Task: estimate the DFT (PBE) result for tantalum niobium vanadium oxide (TaNb$_{2}$VO$_{10}$) (space group Pm) (remark: doubtful: it includes the strain energy of another functional's geometry).
Answer: E$_{f}$ -2.6 eV atom⁻¹

Q: What does DFT (PBE) give for intermetallic Ni$_{2}$MnIn (space group Pm$\bar{3}$m)?
A: The density ρ is 8.539 g/cm^3, the average distance from each atom to its closest neighbor is 2.541 Å and the a is 6.067 Å.

Q: What does DFT (PBEsol) give for cobalt boride (Co$_{4}$B$_{3}$) (space group C2/c) (at 10 GPa) (remark: doubtful: the average over energy may be far from the value at the Fermi level itself, and can even change the other way)?
A: The electronic DOS in a window of about ±0.4 eV centered on the Fermi energy is 0.897 states/eV per atom.

Task: estimate the DFT (PBE) result for MgCuP (space group P-62m).
Answer: mean atomic volume 15 Å³ per atom

Q: What does DFT (PBE) give for iridium hydride (IrH$_{3}$) (space group R$\bar{3}$c)?
A: The computed VBM–CBM gap is 0.7 eV.

Task: estimate the TPSS result for TiNiGeSi (space group Pm).
Answer: computed VBM–CBM gap 0.0 eV

Q: What does r2SCAN meta-GGA give for molybdenum vanadium selenide (MoVSe$_{4}$) (space group P$\bar{6}$m2) (remark: doubtful: it includes the strain energy of another functional's geometry)?
A: The E$_{f}$ is -0.8 eV atom⁻¹.

Task: estimate the MACE-MPA-0 (machine-learned potential) result for intermetallic TaNiAl$_{2}$ (space group I4/mmm) (remark: doubtful: it relaxed to a cell whose proportions differ from the given one's by over 8%).
Answer: mean atomic volume 14 Å³ per atom

Task: estimate the AM05 result for niobium nitride (NbN) (space group Fm$\bar{3}$m).
Answer: G$_{Hill}$ 136.6 GPa, E$_{VRH}$ 361.1 GPa, elastic stiffness c11 719.9 GPa, elastic stiffness c12 146.1 GPa, elastic stiffness c44 78.88 GPa and Voigt-Reuss-Hill Poisson ratio ν$_{VRH}$ 0.322
In experiments on NbN (Fm-3m), the shear modulus is 165 GPa (Voigt average of elastic constants measured by neutron scattering), the Young's modulus is 400 GPa (sound velocity), the C11 is 608 GPa (295 K, neutron scattering), the C12 is 134 GPa (295 K, neutron scattering), the C44 is 117 GPa (295 K, neutron scattering) and the Poisson's ratio is 0.26 (sound velocity).

Task: estimate the SevenNet-l3i5 (machine-learned potential) result for intermetallic PtNi$_{2}$Sn (space group Fm$\bar{3}$m).
Answer: elastic stiffness c11 152.4 GPa, elastic stiffness c12 182.0 GPa and elastic stiffness c44 56.21 GPa

Q: What does DFT-LDA give for chalcopyrite CdGeAs$_{2}$ (+1.5% biaxial strain in the (001) plane, other dimensions held)?
A: The strain energy per atom is 4.831 meV/atom and the average in-plane normal stress (+ tensile, − compressive) is 2.050 GPa.

Task: estimate the LAK result for zinc tin sulfide (ZnSnS$_{2}$) (space group Pmm2).
Answer: electronic DOS in a window of about ±0.2 eV centered on the Fermi energy 0.173 states/eV per atom and avg. Fermi velocity v$_{F}$ 7.447 10⁵ m/s

Task: estimate the r2SCAN meta-GGA result for GaAlSb2 (space group R3m).
Answer: orientationally averaged effective hole mass (harmonic average) 0.113 m_e, G$_{Hill}$ 32.62 GPa, E$_{VRH}$ 81.62 GPa, elastic stiffness c11 104.0 GPa and elastic stiffness c12 32.75 GPa

Task: estimate the DFT (PBE) result for Sr2HfSnO6 (space group P4/mmm) (started as P4/mmm) (remark: doubtful: it includes the strain energy of another functional's geometry).
Answer: E$_{f}$ -2.7 eV atom⁻¹

Q: What does revPBE give for cadmium cobalt oxide (CdCo$_{2}$O$_{3}$) (space group P3m1) (remark: not the ground state; doubtful)?
A: The electronic DOS in a window of about ±0.2 eV centered on the Fermi energy is 0.591 states/eV per atom and the spin polarization near E$_{F}$ is -82.27 %.

Q: What does HSE06@PBE give for indium gallium selenide (InGaSe$_{2}$) (space group P6$_{3}$mc)?
A: The computed VBM–CBM gap is 1.1 eV.

Q: What does r2SCAN+rVV10 give for niobium rhenium selenide (NbReSe$_{4}$) (space group P$\bar{6}$m2)?
A: The electronic DOS in a window of about ±0.2 eV centered on the Fermi energy is 0.738 states/eV per atom.

Task: estimate the DFT (PBE) result for Hf$_{5}$NbC$_{3}$N$_{3}$ (space group P3m1) (+1% biaxial strain in the (0001) plane, other dimensions held).
Answer: electronic DOS in a window of about ±0.4 eV centered on the Fermi energy 0.262 states/eV per atom, strain energy per atom 4.412 meV/atom and average in-plane normal stress (+ tensile, − compressive) 6.006 GPa

Task: estimate the DFT (PBEsol) result for intermetallic Co$_{3}$Cu (space group Cmmm).
Answer: E$_{f}$ 0.1 eV atom⁻¹

Q: What does DFT (PBEsol) give for tin zirconium oxide (SnZrO$_{3}$) (space group Pm$\bar{3}$m)?
A: The a is 4.128 Å, the density ρ is 6.090 g/cm^3 and the average distance from each atom to its closest neighbor is 2.235 Å.

Task: estimate the DFT (PBE) result for niobium oxide (Nb$_{5}$O$_{12}$) (space group C2) (+0.8% biaxial strain in the (100) plane).
Answer: mean atomic volume 17 Å³ per atom

Q: What does PBE+D3(BJ) give for LiGaBr4 (space group Cmmm)?
A: The mean atomic volume is 25 Å³ per atom.

Task: estimate the DFT (PBEsol) result for copper gallium aluminum oxide (Cu$_{2}$GaAlO$_{4}$) (space group P$\bar{3}$m1) (+2% biaxial strain in the (0001) plane).
Answer: m$_{e}$* 0.54 m_e

Q: What does DFT-LDA give for lithium beryllium arsenide (LiBeAs) (space group P4/nmm) (-2% uniaxial strain along [100])?
A: The mean atomic volume is 13 Å³ per atom.
In experiments on unstrained LiBeAs (P4/nmm), the volume is 14.57 Å³/atom (diffraction).